Calculated properties

1. BiSb3Se2Te4, 2D form, εyy = +1.6%, other strain components zero, y in-plane and ⊥ shortest lattice vector: GGA-PBE IP 5.0 eV
2. rock salt CdSe: GGA-PBEsol average vF 4.520 10⁵ m/s
3. Sc2BiSbSe4Te2, sheet, +2% biaxial strain in its plane: WC (remark: doubtful) IP 4.6 eV
4. Tl2Te5 (space group #87): GGA-PBEsol cell volume per atom 34 Å^3/atom
5. MnZnS2 (space group #164): r²SCAN (remark: not the ground state) conduction-band effective mass 0.71 m₀
6. ordered Sn0.25Ge0.75O2 (space group #47), (001)-plane biaxial strain: +1.5%: GGA-PBE conduction-band effective mass 0.15 m₀
7. Y4MgZnSe8 (space group F-43m), at 1 GPa: vdW-DF conduction-band effective mass 0.25 m₀
8. Fe2PdNi (space group #123): EAM (force field) (remark: doubtful: it relaxed to a cell whose proportions differ from the given one's by over 8%) min. optical phonon freq. at Γ (imag. as negative) 60.47 cm-1
9. Fe2CoNi (space group #123), (100)-plane biaxial strain: +1%: TPSS N(E) within ~0.2 eV of EF 1.150 states/eV per atom, average vF 2.424 10⁵ m/s, spin polarisation near the Fermi level -75.09 %, highest spin magnetic moment among all atomic sites 2.716 μB
10. Nb2O5 (space group P2/m): WC (remark: doubtful: it includes the strain energy of another functional's geometry) ΔE relative to I4/mmm -117.2 meV/atom
11. GaTaCGe (space group R3m): GGA-PBEsol cell volume per atom 16 Å^3/atom
12. Ge2SbAsS5 (space group #156): LDA (remark: doubtful: it includes the strain energy of another functional's geometry) formation energy per atom -0.3 eV per atom
13. PrMnCo (space group #46), +2.4% biaxial strain in (001), no Poisson relaxation: MACE-MPA-0 (machine-learned potential) (remark: doubtful: it relaxed to a cell whose proportions differ from the given one's by over 8%) strain energy 9.875 meV/atom, avg. in-plane stress (+ = tension) 3.470 GPa
14. Ga2AlBAs4 (space group #156), under uniaxial strain of -4.5% in the [1-100] direction, other dimensions fixed: PET-OMAD-S (machine-learned potential) min. optical phonon freq. at Γ (imag. as negative) 43.37 cm-1
15. ordered W0.5Mo0.5S3 (space group #38): GGA-PBEsol ρ 3.318 g cm⁻³, average nearest-neighbor distance 2.153 Å, unit-cell parameter a 7.368 Å, c-axis lattice parameter 5.844 Å, mean first-shell distance at the S site 2.185 Å
16. TiF3, sheet, -2% biaxial strain in its plane: r²SCAN average nearest-neighbor distance 1.978 Å, thickness t measured between outermost atomic centres 2.053 Å, shortest F nearest-neighbour distance 1.978 Å, first-shell F bond distance (max.) 1.978 Å
17. ordered In0.5Al0.5Sb (space group #160): GGA-PBEsol K0 48 GPa
18. Sn2Si4C3Ge3 (space group #156): rev-vdW-DF2 formation energy per atom 0.4 eV per atom
19. Ba2LaCu3O7 (space group Pmmm), +0.8% biaxial strain in the (001) plane: CHGNet 0.3.0 (machine-learned potential) cell volume per atom 14 Å^3/atom
20. ordered PbZr0.5Ti0.5O3 (space group #123): GW (G0W0@PBEsol) theoretical minimum direct band gap 2.867 eV
21. Al2PN (space group #115): MACE-MPA-0 (machine-learned potential) single-crystal elastic constant C44 79.85 GPa
22. NiPb3P4 (space group #121): r²SCAN N(E) within ~0.2 eV of EF 0.219 states/eV per atom
23. ZnZrCSe (space group P3m1): PET-OMAD-S+D3(BJ) (machine-learned potential) cell volume per atom 17 Å^3/atom
24. Mo3RuPd2Si3 (space group #156): GGA-PBE N(E) within ~0.2 eV of EF 0.527 states/eV per atom
25. BiTaSe4 (space group #187), (0001)-plane biaxial strain: +3%: rev-vdW-DF2 N(E) within ~0.2 eV of EF 0.842 states/eV per atom
26. K2NiF4 (space group #139): SevenNet-l3i5 (machine-learned potential) cell volume per atom 16 Å^3/atom; vs expt.: volume = 14.99 Å³/atom (diffraction)
27. InAuS3 (space group #15), (100)-plane biaxial strain: +2.4%: GGA-PBE cell volume per atom 24 Å^3/atom
28. Ta6Cr7 (space group R-3m): GGA-PBE (remark: without LO-TO splitting) highest-frequency Γ mode without LO–TO splitting 347 cm-1
29. LiBiO3 (space group R-3c): PBE0@PBE theoretical bandgap energy 2.4 eV; vs expt.: LiBiO3 (Pccn): optical gap = 1.7 eV (diffuse reflectance)
30. KAlHf2O6 (space group #123): MS2 theoretical minimum direct band gap 0.700 eV
31. CrOsO6 (space group #127), (001)-plane biaxial strain: -1%: r²SCAN cell volume per atom 12 Å^3/atom
32. ordered Cd0.5Hg0.5Te (space group #123): r²SCAN N(E) within ~0.2 eV of EF 0.411 states/eV per atom